Simulation summary

We ran LDA on Ga3AlP2As2 in Pm, #6 (ε_biax = +1.6% in the (001) plane) and found that its mean atomic volume is 21.5 Å^3/atom.

We ran PBEsol on Cd2InAl3O8 in Cm, #8 and found that its mean atomic volume is 11.4 Å^3/atom.

When Co2Al5 in P63/mmc, #194 is calculated with r2SCAN, the mean atomic volume is 13.4 Å^3/atom. Experiment gives it a volume of 13.67 Å³/atom (diffraction).

We ran LDA on germanium (Ge) and found that its mean atomic volume is 22.2 Å^3/atom. As measured, Ge (Fd-3m) has a volume of 22.63 Å³/atom (diffraction).

We ran PBE on Mg3SbBi in P3m1, #156 and found that its mean atomic volume is 28.0 Å^3/atom.

We ran PET-OMAD-S (machine-learned potential) on Pb4SnSe5 in I4/mmm, #139 (under uniaxial strain of +0.8% in the [001] direction) and found that its mean atomic volume is 28.2 Å^3/atom.

We ran PBE+D3 on Sn6C5Ge in P3m1 (at 8 GPa) and found that its mean atomic volume is 17.0 Å^3/atom.

We ran PET-OMat-S (machine-learned potential) on SiGeO4 in P21/c, #14 and found that its mean atomic volume is 8.9 Å^3/atom.

We ran optB88-vdW on SnPt2Te6 in P-3m1 (-2.4% uniaxial strain along [0001]) and found that its mean atomic volume is 28.4 Å^3/atom.

We ran PBE on TaMo in Pm-3m and found that its mean atomic volume is 16.8 Å^3/atom.

When HfNi4Sn in F-43m, #216 (ε_biax = -2% in the (001) plane) is calculated with r2SCAN, the mean atomic volume is 13.1 Å^3/atom.

When InGaTe2 in I222, #23 (ε_biax = -3% in the (001) plane) is calculated with PET-MAD-S 1.6 (machine-learned potential), the mean atomic volume is 30.0 Å^3/atom.

We ran LDA on TiMoCN in R3m, #160 and found that its mean atomic volume is 9.7 Å^3/atom.

We ran LDA on bismuth selenide bromide (BiSeBr) in Pnma, #62 (under uniaxial strain of -1.6% in the [100] direction) and found that its mean atomic volume is 28.4 Å^3/atom.

We ran MEAM (force field) on C3Si2 in R3m, #160 (ε_biax = +0.5% in the (0001) plane) and found that its mean atomic volume is 8.9 Å^3/atom.

We ran PBE on Cd2Mg3Se2Te3 in Cm, #8 and found that its mean atomic volume is 32.2 Å^3/atom.

We ran PBEsol+D3 on Ga3AlN4 in P3m1 and found that its mean atomic volume is 11.1 Å^3/atom.

We ran PET-OMAD-S (machine-learned potential) on LuGaO3 in P63/mmc, #194 (ε_biax = +1% in the (0001) plane) and found that its mean atomic volume is 12.0 Å^3/atom.

We ran MACE-MPA-0+D3(BJ) (machine-learned potential) on MgZn3S4 in P3m1, #156 (ε_biax = +3% in the (0001) plane) and found that its mean atomic volume is 21.0 Å^3/atom.

We ran PBEsol on PdNiGe in P63/mmc and found that its mean atomic volume is 13.0 Å^3/atom.

When DyPtBi in F-43m, #216 (ε_biax = +2.4% in the (001) plane) is calculated with PBEsol, the mean atomic volume is 25.3 Å^3/atom.

We ran SevenNet-l3i5 (machine-learned potential) on zinc monoselenide (ZnSe) and found that its mean atomic volume is 23.6 Å^3/atom. Measurements on it find a volume of 22.55 Å³/atom (diffraction).

When barium manganese trioxide (BaMnO3) in R3m, #160 is calculated with PBE+U, the mean atomic volume is 13.5 Å^3/atom. As measured, BaMnO3 (P63/mmc) has a volume of 13.03 Å³/atom (diffraction).

When iron dichloride (FeCl2) in C2/m, #12 is calculated with rev-vdW-DF2 (remark: not the ground state), the mean atomic volume is 20.6 Å^3/atom. In experiments on FeCl2 (R-3m), the volume is 21.91 Å³/atom (diffraction).

When L12 Ni3Ge in Pm-3m (at 8 GPa) is calculated with PBEsol, the mean atomic volume is 10.6 Å^3/atom.

We ran PET-OMat-S (machine-learned potential) on TaNbMoSi6 in P2, #3 and found that its mean atomic volume is 14.3 Å^3/atom.

We ran PET-OMAD-S (machine-learned potential) on AlInGa2Sb4 in Pm, #6 (ε_biax = -1.6% in the (001) plane) and found that its mean atomic volume is 29.5 Å^3/atom.

When La3ScGe3 in P-6m2, #187 is calculated with PBE, the mean atomic volume is 29.2 Å^3/atom.

We ran PBEsol on SrGa2TiO6 in P4/mmm and found that its mean atomic volume is 10.7 Å^3/atom.

When Li2FeOF3 in P41, #76 is calculated with PBE+U, the mean atomic volume is 10.8 Å^3/atom.

We ran GFN1-xTB (tight binding) on In8P6AsSb in Cm, #8 and found that its mean atomic volume is 27.5 Å^3/atom.

We ran PBE+D3 on Cu2HgSiSe4 in I-4, #82 (external pressure of 4 GPa) and found that its mean atomic volume is 21.9 Å^3/atom.